First-principles data

r2SCAN, quasi-harmonic to first order gives Lu3Au3Sb4 (space group I-43d) a mean linear thermal expansion coefficient at 300 K from r2SCAN of 14.1 10⁻⁶/K, a linear thermal expansivity α averaged from 300 K to 1000 K using the r2SCAN meta-GGA of 14.3 10⁻⁶/K, a Grüneisen γ (300 K, r²SCAN) of 2.19 and an isochoric temperature derivative of pressure at 300 K from r2SCAN of 3.76 MPa/K.
r2SCAN, quasi-harmonic to first order predicts that NbTaPr$_{2}$O$_{8}$ (space group C2, #5) has a mean linear thermal expansion coefficient at 300 K from r2SCAN of 13.5 10⁻⁶/K, a linear thermal expansivity α averaged from 300 K to 1000 K using the r2SCAN meta-GGA of 14.5 10⁻⁶/K, a Grüneisen γ (300 K, r²SCAN) of 2.01 and an isochoric temperature derivative of pressure at 300 K from r2SCAN of 4.70 MPa/K.
r2SCAN, quasi-harmonic to first order gives Al$_{5}$Sc$_{3}$O$_{12}$ (space group Ia$\bar{3}$d, #230) a mean linear thermal expansion coefficient at 300 K from r2SCAN of 8.3 10⁻⁶/K, a linear thermal expansivity α averaged from 300 K to 1000 K using the r2SCAN meta-GGA of 10.0 10⁻⁶/K, a Grüneisen γ (300 K, r²SCAN) of 1.66 and an isochoric temperature derivative of pressure at 300 K from r2SCAN of 4.71 MPa/K.
r2SCAN, quasi-harmonic to first order gives BeGa2O4 (space group R-3) a mean linear thermal expansion coefficient at 300 K from r2SCAN of 1.5 10⁻⁶/K, a linear thermal expansivity α averaged from 300 K to 1000 K using the r2SCAN meta-GGA of 3.4 10⁻⁶/K, a Grüneisen γ (300 K, r²SCAN) of 0.28 and an isochoric temperature derivative of pressure at 300 K from r2SCAN of 0.69 MPa/K.
Measurements on V2Ca3O8 (II, trigonal, R3c) find a linear thermal expansion coefficient of 12.9 10⁻⁶/K (along a, 293 K). r2SCAN, quasi-harmonic to first order gives V$_{2}$Ca$_{3}$O$_{8}$ (space group C2/c, #15) a mean linear thermal expansion coefficient at 300 K from r2SCAN of 12.4 10⁻⁶/K, a linear thermal expansivity α averaged from 300 K to 1000 K using the r2SCAN meta-GGA of 13.6 10⁻⁶/K, a Grüneisen γ (300 K, r²SCAN) of 1.43 and an isochoric temperature derivative of pressure at 300 K from r2SCAN of 3.53 MPa/K.
r2SCAN, quasi-harmonic to first order predicts that IrY$_{6}$O$_{12}$ (space group R$\bar{3}$, #148) has a mean linear thermal expansion coefficient at 300 K from r2SCAN of 8.0 10⁻⁶/K, a linear thermal expansivity α averaged from 300 K to 1000 K using the r2SCAN meta-GGA of 9.2 10⁻⁶/K, a Grüneisen γ (300 K, r²SCAN) of 1.51 and an isochoric temperature derivative of pressure at 300 K from r2SCAN of 3.66 MPa/K.
r2SCAN, quasi-harmonic to first order predicts that AlBe$_{3}$CuO$_{5}$ (space group R3m, #160) has a mean linear thermal expansion coefficient at 300 K from r2SCAN of 5.2 10⁻⁶/K, a linear thermal expansivity α averaged from 300 K to 1000 K using the r2SCAN meta-GGA of 7.9 10⁻⁶/K, a Grüneisen γ (300 K, r²SCAN) of 1.02 and an isochoric temperature derivative of pressure at 300 K from r2SCAN of 3.15 MPa/K.
r2SCAN, quasi-harmonic to first order gives AlGa$_{2}$Mn$_{5}$ (space group I4/mmm, #139) a mean linear thermal expansion coefficient at 300 K from r2SCAN of 21.5 10⁻⁶/K, a Grüneisen γ (300 K, r²SCAN) of 1.46 and an isochoric temperature derivative of pressure at 300 K from r2SCAN of 4.06 MPa/K.
r2SCAN, quasi-harmonic to first order predicts that CaB2O4 (space group Pbcn) has a mean linear thermal expansion coefficient at 300 K from r2SCAN of 10.0 10⁻⁶/K, a linear thermal expansivity α averaged from 300 K to 1000 K using the r2SCAN meta-GGA of 11.4 10⁻⁶/K, a Grüneisen γ (300 K, r²SCAN) of 0.95 and an isochoric temperature derivative of pressure at 300 K from r2SCAN of 2.09 MPa/K.
r2SCAN, quasi-harmonic to first order gives Li3Cu2Zn4 (space group P-3m1) a mean linear thermal expansion coefficient at 300 K from r2SCAN of 23.8 10⁻⁶/K, a Grüneisen γ (300 K, r²SCAN) of 1.74 and an isochoric temperature derivative of pressure at 300 K from r2SCAN of 5.00 MPa/K.
r2SCAN+rVV10, quasi-harmonic to first order gives BiNaSe$_{2}$ (space group Fd$\bar{3}$m, #227) a mean linear thermal expansion coefficient at 300 K from r2SCAN of 20.4 10⁻⁶/K, a Grüneisen γ (300 K, r²SCAN) of 1.67 and an isochoric temperature derivative of pressure at 300 K from r2SCAN of 2.54 MPa/K.
r2SCAN, quasi-harmonic to first order gives FeTlLiKF$_{6}$ (space group F$\bar{4}$3m, #216) a mean linear thermal expansion coefficient at 300 K from r2SCAN of 37.8 10⁻⁶/K, a Grüneisen γ (300 K, r²SCAN) of 2.08 and an isochoric temperature derivative of pressure at 300 K from r2SCAN of 5.68 MPa/K.
As measured, MgO (Fm-3m) has a linear thermal expansion coefficient of 11 10⁻⁶/K (polycrystal, 293 K) and a Grüneisen parameter of 1.54 (300 K, from measured expansion). r2SCAN, quasi-harmonic to first order gives B3 MgO a mean linear thermal expansion coefficient at 300 K from r2SCAN of 5.3 10⁻⁶/K, a linear thermal expansivity α averaged from 300 K to 1000 K using the r2SCAN meta-GGA of 7.5 10⁻⁶/K, a Grüneisen γ (300 K, r²SCAN) of 0.78 and an isochoric temperature derivative of pressure at 300 K from r2SCAN of 1.95 MPa/K.
r2SCAN, quasi-harmonic to first order gives Nb$_{2}$MgO$_{4}$ (space group Pnnm, #58) a mean linear thermal expansion coefficient at 300 K from r2SCAN of 6.6 10⁻⁶/K, a linear thermal expansivity α averaged from 300 K to 1000 K using the r2SCAN meta-GGA of 8.1 10⁻⁶/K, a Grüneisen γ (300 K, r²SCAN) of 1.23 and an isochoric temperature derivative of pressure at 300 K from r2SCAN of 3.31 MPa/K.
r2SCAN, quasi-harmonic to first order predicts that IrOs$_{11}$Si$_{12}$ (space group P4/mmm, #123) has a mean linear thermal expansion coefficient at 300 K from r2SCAN of 7.4 10⁻⁶/K, a linear thermal expansivity α averaged from 300 K to 1000 K using the r2SCAN meta-GGA of 8.0 10⁻⁶/K, a Grüneisen γ (300 K, r²SCAN) of 2.36 and an isochoric temperature derivative of pressure at 300 K from r2SCAN of 6.85 MPa/K.
r2SCAN, quasi-harmonic to first order predicts that Mg4CdS5 (space group P3m1) has a mean linear thermal expansion coefficient at 300 K from r2SCAN of 5.0 10⁻⁶/K, a linear thermal expansivity α averaged from 300 K to 1000 K using the r2SCAN meta-GGA of 6.0 10⁻⁶/K, a Grüneisen γ (300 K, r²SCAN) of 0.56 and an isochoric temperature derivative of pressure at 300 K from r2SCAN of 0.88 MPa/K.